crystal & space group & functional & V/N [Å^3/atom] & measured \\
\hline
orthorhombic La-Pt-Bi compound La₄Pt₂Bi & Cmcm, #63 & r2SCAN & 32.2 & - \\
rhombohedral cesium lithium mercury fluoride Cs₂LiHg₃F₁₂ & R3̄, #148 & r2SCAN & 17.2 & - \\
Zr2TiAu & Ama2 & r2SCAN & 19.5 & - \\
Mg2Pt4Al3 & Cmce & r2SCAN & 16.3 & - \\
orthorhombic Ni-Ru-Zn-Al compound NiRuZnAl & Pmmm, #47 & r2SCAN & 12.5 & - \\
orthorhombic CrI₂F₂ & Cmmm, #65 & r2SCAN+U+rVV10 & 23.5 & - \\
rhombohedral silver gold fluoride AgAuF₂ & R3̄m, #166 & r2SCAN & 15.3 & - \\
Nb3Au & P4/mmm & r2SCAN & 17.8 & Nb3Au (Pm-3n): volume = 17.56 Å³/atom (diffraction) \\
monoclinic Am₄Ti₄O₉S₄ & Cm, #8 & r2SCAN & 14.8 & - \\
monoclinic C₁₀H₁₆ClNO₄ & P2₁/m, #11 & r2SCAN+rVV10 & 8.8 & - \\
orthorhombic CuC₂O₄·3H₂O & Pcca, #54 & r2SCAN+rVV10 & 9.6 & volume = 10.57 Å³/atom (294 K, diffraction) \\
trigonal zinc manganese niobium oxide Zn₂Mn₂Nb₂O₉ & P3̄c1, #165 & r2SCAN+U & 11.4 & Zn2Mn2Nb2O9 (P3c1): volume = 11.46 Å³/atom (diffraction) \\
trigonal potassium yttrium mercury chloride KYHgCl₆ & P3̄1c, #163 & r2SCAN+rVV10 & 30.0 & - \\
Y2OsB6 & Pbam & r2SCAN & 10.7 & - \\
tetragonal Ti-W-Sn compound Ti₂WSn & P4/mmm, #123 & r2SCAN & 17.2 & - \\
trigonal Tm₂H₂BrCl₃ & P3m1, #156 & r2SCAN+rVV10 & 19.2 & - \\
tetragonal platinum gallium phosphide Pt₅GaP & P4/mmm, #123 & r2SCAN & 15.1 & - \\
orthorhombic Ta-Ir-Au compound TaIrAu & Imm2, #44 & r2SCAN & 16.2 & - \\
orthorhombic Y-Ga-Al compound YGa₄Al & Pmma, #51 & r2SCAN & 18.5 & - \\
hexagonal Sr-La-Al compound SrLa₅Al₃ & P6₃/mcm, #193 & r2SCAN & 31.2 & - \\
tetragonal Sc-Co-Ir compound Sc₅Co₂Ir & I4/mcm, #140 & r2SCAN & 18.4 & - \\
triclinic C₁₃H₁₅N₃O₈ & P1̄, #2 & r2SCAN+rVV10 & 8.9 & - \\
hexagonal Y-Ir-In compound Y₈IrIn₃ & P6₃mc, #186 & r2SCAN & 27.9 & - \\
orthorhombic Mn-Pt-Cu compound MnPt₂Cu₃ & Fddd, #70 & r2SCAN & 13.3 & - \\